[PBEsol] tetragonal magnesium germanium phosphide in I-42d: atomic volume = 21.9 A^3/atom
[PBEsol+D3(BJ)] tetragonal In5 N4 Sb1 in I-4: formation enthalpy = -0.02 eV atom⁻¹
[PBEsol] In2AlP2As in I-4m2, -1.6% biaxial strain in the (001) plane: total energy per atom referenced to zero strain = 3.834 meV/atom, average in-plane stress (σxx + σyy)/2 (tensile > 0) = -1.581 GPa
[LDA] Ga2AsSb in P3m1: atomic volume = 24.9 A^3/atom
[LDA] TiCd2 in P6/mmm: atomic volume = 18.0 A^3/atom
[PBEsol] tetragonal Cu3 V2 in I4/mmm, fixed V2Co3 cell: lowest optical-branch frequency at the BZ center (negative for an imaginary mode) = 144.3 cm⁻¹
[r2SCAN] LaYCo in Immm, at 2 GPa (remark: doubtful: the average over energy may be far from the value at the Fermi level itself, and can even change the other way): density of electronic states g(E) within roughly 0.2 eV on either side of the Fermi level = 0.810 states/eV per atom
[HSE06] rhombohedral Pb4 Se2 Sn1 Te3 in R3m, (0001)-plane biaxial strain: -4.5%: atomic volume = 30.4 A^3/atom
[r2SCAN] monoclinic zirconium ditelluride in P2_1/m: Voigt–Reuss–Hill shear modulus = 24.12 GPa, Hill Young's modulus EH = 62.46 GPa, Hill-averaged Poisson ratio = 0.294, longitudinal wave speed cL in a polycrystal = 3.585 km/s, polycrystalline shear wave velocity = 1.935 km/s
[SevenNet-l3i5 (machine-learned potential)] monoclinic As1 Ba4 O14 Sb3 in C2/m: formation enthalpy = -1.96 eV atom⁻¹
[r2SCAN] tetragonal ordered Hf0.5Zr0.5O2 in P-4m2: lowest optical-branch frequency at the BZ center (negative for an imaginary mode) = 81.60 cm⁻¹
[HSE06] orthorhombic Ba3 O7 Sr4 in Immm: computed smallest direct gap = 3.868 eV
[LDA] tetragonal magnesium selenate in I-4: computed band gap = 4.15 eV
[PET-OMAD-S+D3(BJ) (machine-learned potential)] rutile SnO2 in P42/mnm, +1% biaxial strain in the (100) plane (remark: without LO-TO splitting): highest Γ-point phonon frequency = 735 cm⁻¹; vs experiment: unstrained SnO2 (P42/mnm): highest zone-centre phonon 781 cm⁻¹ (Raman)
[HSE06] monoclinic ordered Mg0.6Cd0.4O in C2/m: atomic volume = 10.9 A^3/atom
[r2SCAN] SnZrICl5 in P1: static dielectric constant κ = 14.6
[r2SCAN] alpha-VIr in Cmmm, -1.5% axial strain along [100] at fixed cross-section: mean nearest-neighbour distance = 2.469 angstrom, minimum first-shell distance around Ir = 2.630 angstrom, longest Ir–X distance (X = first-shell neighbor) = 2.923 angstrom
[HSE06] BiGaSO6 in P312: computed band gap = 3.74 eV
[PET-OMAD-S (machine-learned potential)] Hf2InN in R3m: formation enthalpy = -1.13 eV atom⁻¹
[r2SCAN+D3(BJ)-ATM] hexagonal ordered Zn0.75Cd0.25S in P6_3mc: atomic volume = 20.7 A^3/atom
[r2SCAN] monoclinic Ag1 Au1 Ga4 In2 La2 in C2, (001)-plane biaxial strain: -0.8% (remark: without LO-TO splitting): highest Γ-point phonon frequency = 228 cm⁻¹
[HSE06] CdZnSeTe in P3m1, -1.5% biaxial strain in the (0001) plane: lowest optical-branch frequency at the BZ center (negative for an imaginary mode) = 25.59 cm⁻¹
[rVV10] SnS2 in P21: formation enthalpy = -0.35 eV atom⁻¹; vs experiment: SnS2 (P-3m1): formation enthalpy -167.4 kJ/mol (298 K)
[HSEsol] tetragonal Cu1 Mg2 Ni1 in P4/mmm: computed band gap = 0.00 eV